LC-ωPBE predicts that chalcopyrite AlCuSe₂ (remark: without LO-TO splitting) has a top zone-centre optical mode of 394 cm⁻¹. DFT-PBEsol gives ordered CsMg₀.₅Zn₀.₅As₀.₇₅P₀.₂₅ (Fmm2) (remark: without LO-TO splitting) a top zone-centre optical mode of 298 cm⁻¹. DFT-HSE06 predicts that Cu₂Ba₂STeSe (Cm) ((001) plane strained biaxially by -1%) (remark: without LO-TO splitting) has a top zone-centre optical mode of 263 cm⁻¹. DFT-r2SCAN predicts that Zn₂HgBeS₄ (R3m) (-0.75% [1-100] uniaxial strain) (remark: without LO-TO splitting) has a top zone-centre optical mode of 598 cm⁻¹. rVV10 gives antimonselite (Sb₂Se₃) ((010) plane strained biaxially by -3%) (remark: without LO-TO splitting) a top zone-centre optical mode of 202 cm⁻¹. In the lab, unstrained Sb2Se3 (orthorhombic Pbnm, Pnma) shows a highest zone-centre phonon of 213.3 cm⁻¹ (single crystal, Raman spectroscopy). DFT-r2SCAN gives Mg₃AuPt₂ (P4/mmm) (P = 3 GPa) (remark: without LO-TO splitting) a top zone-centre optical mode of 329 cm⁻¹. PET-OMat-S (machine-learned potential) gives ordered In₀.₅GaAl₀.₅NAs (Pm) (P = 2 GPa) (remark: without LO-TO splitting) a top zone-centre optical mode of 540 cm⁻¹. rVV10 predicts that 1T-PdS₂ (P-3m1) (remark: without LO-TO splitting) has a top zone-centre optical mode of 302 cm⁻¹. In experiments on PdS2 (Pbca), the highest zone-centre phonon is 482 cm⁻¹ (film, 10 nm, polarized Raman). SOGGA gives AlCa₃O (Pm-3m) (uniaxial ε_[110] = +1%, ε_⊥ = 0) (remark: without LO-TO splitting) a top zone-centre optical mode of 283 cm⁻¹. DFT-r2SCAN gives IrTi₅ (Cmmm) (remark: without LO-TO splitting) a top zone-centre optical mode of 275 cm⁻¹. MACE-MPA-0 (machine-learned potential) gives HfLaNaO₄ (P4/nmm) (remark: without LO-TO splitting) a top zone-centre optical mode of 762 cm⁻¹. DFT-PBEsol gives ordered Ga₀.₅Al₀.₅N (I-42d) (remark: without LO-TO splitting) a top zone-centre optical mode of 712 cm⁻¹. DFT-r2SCAN predicts that CuF₃ (P6₃22) (biaxially strained by -3% in the (10-10) plane, cell otherwise fixed) (remark: without LO-TO splitting) has a top zone-centre optical mode of 579 cm⁻¹. DFT-r2SCAN gives D022 Al₃V ((110) plane strained biaxially by +1%) (remark: without LO-TO splitting) a top zone-centre optical mode of 405 cm⁻¹. DFT-PBEsol gives BaSrSn (P4/nmm) (remark: without LO-TO splitting) a top zone-centre optical mode of 136 cm⁻¹. DFT-PBEsol gives PtBa₂O₄ (Pbam) (remark: without LO-TO splitting) a top zone-centre optical mode of 559 cm⁻¹.